Calculated properties

formula, space group, system, method, remark, result, measured
AgAlP₂SSe₅, P1, -, GW (G0W0 from PBEsol), -, "computed direct gap Eg,dir 2.426 eV", -
As₄Ca₃Cd₂Cu₂, P-3m1, -2.25% biaxial strain in the (11-20) plane, DFT-HSE06, -, "computed direct gap Eg,dir 0.993 eV; strain-induced change in total energy 8.759 meV atom⁻¹; average in-plane stress (σxx + σyy)/2 (tensile > 0) -2.956 GPa", -
Cd₄Mg₂S₇Zn, R3m, -, DFT-HSE06, -, "computed direct gap Eg,dir 2.556 eV", -
AsRbSn, P3m1, -, DFT-HSE06, -, "computed direct gap Eg,dir 0.720 eV; hole eff. mass (directional harmonic avg.) 0.309 m_0; shear modulus (VRH average) 15.43 GPa; VRH-averaged elastic modulus E 38.93 GPa; second-order elastic constant C11 57.64 GPa; second-order elastic constant C12 14.41 GPa", -
m-HfO₂, -, +3.38% shear strain between [001] and [010], PBE0-1/3, -, "computed direct gap Eg,dir 7.269 eV", "unstrained HfO2 (monoclinic, P21/c): smallest direct gap = 5.61 eV (powder, 300 K, diffuse reflectance)"
GaAl3N4, P-43m, at 20 GPa, DD-RSH-CAM, -, "computed direct gap Eg,dir 5.582 eV", "Al0.75Ga0.25N (alloy, wurtzite, P63mc): band gap = 5.25 eV (film, 300 K, deep-UV photoluminescence)"
O₄PbSr₂, Pbam, -, DFT (LDA), -, "computed direct gap Eg,dir 1.565 eV", "band gap = 1.75 eV (orthorhombic Pbam, powder, 300 K, UV-Vis diffuse reflectance)"
MgO₃Si post-perovskite, -, -, RS-DDH, -, "computed direct gap Eg,dir 8.306 eV", "MgO3Si (enstatite, Pbca): band gap = 8.8 eV (300 K, normal-incidence specular reflectance)"
Cu₂S₃Sn, Imm2, -2% biaxial strain in the (001) plane, HISS, doubtful, "computed direct gap Eg,dir 1.219 eV", -
O₃SnTi, P2₁/m, on the lattice of PbTiO3, DFT-HSE06, -, "computed direct gap Eg,dir 3.169 eV", -
Ge₂Pt₃SiTi₃, P3m1, -, DD-RSH-CAM, -, "computed direct gap Eg,dir 1.987 eV", -
orthorhombic Mo₂O₈Zr, -, -1.6% biaxial strain in the (001) plane, B1WC, -, "computed direct gap Eg,dir 4.671 eV", -
NaSeTeTl, I2₁2₁2₁, on the lattice of NaInSeTe, DFT-HSE06, -, "computed direct gap Eg,dir 1.466 eV", -
GeSn₄Te₅, R-3m, -, DFT-r2SCAN, doubtful: the gap is so narrow that the bands may be crossed or inverted, "computed direct gap Eg,dir 0.139 eV", -
AsAu₂Cs₃KP, Pm, -2% biaxial strain in the (001) plane, DFT-HSE06, -, "computed direct gap Eg,dir 1.448 eV", -
GeS₂, P4₂/nmc, +2.4% shear strain between [100] and [001], DD-RSH-CAM, -, "computed direct gap Eg,dir 2.937 eV", -
Br₄Cs₂O₂Os, C2/m, -, r2SCANh, -, "computed direct gap Eg,dir 2.898 eV", -
Ga2AlSb3, I-4m2, -, MGGAC, -, "computed direct gap Eg,dir 1.594 eV", -
BCuOSe, Cc, -, TASK, -, "computed direct gap Eg,dir 2.091 eV", -
BBaS₄Y, C2/m, on the lattice of BaBiBS4, DFT-r2SCAN, -, "computed direct gap Eg,dir 2.204 eV", -
α-cristobalite O₂Si, -, -, r2SCANh, -, "computed direct gap Eg,dir 7.132 eV", "O2Si (P42/mnm): optical gap = 8.75 eV (single crystal, 290 K, optical absorption threshold)"
scheelite-type O₄VY, -, "-3% biaxial strain in the (100) plane, other dimensions held", rev-vdW-DF2, -, "computed direct gap Eg,dir 2.699 eV", "O4VY (I41/amd): optical gap = 3.78 eV (at an unstated temperature, by optical absorption, on a single crystal)"
Bi₂O₆Sr, P-31m, +3% biaxial strain in the (10-10) plane, DFT-HSE06, -, "computed direct gap Eg,dir 2.951 eV; strain-induced change in total energy 10.93 meV atom⁻¹; average in-plane stress (σxx + σyy)/2 (tensile > 0) 3.558 GPa", -
AlBAsSb, Pmm2, -1% biaxial strain in the (001) plane, MGGAC, doubtful: the gap is so narrow that the bands may be crossed or inverted, "computed direct gap Eg,dir 0.276 eV", -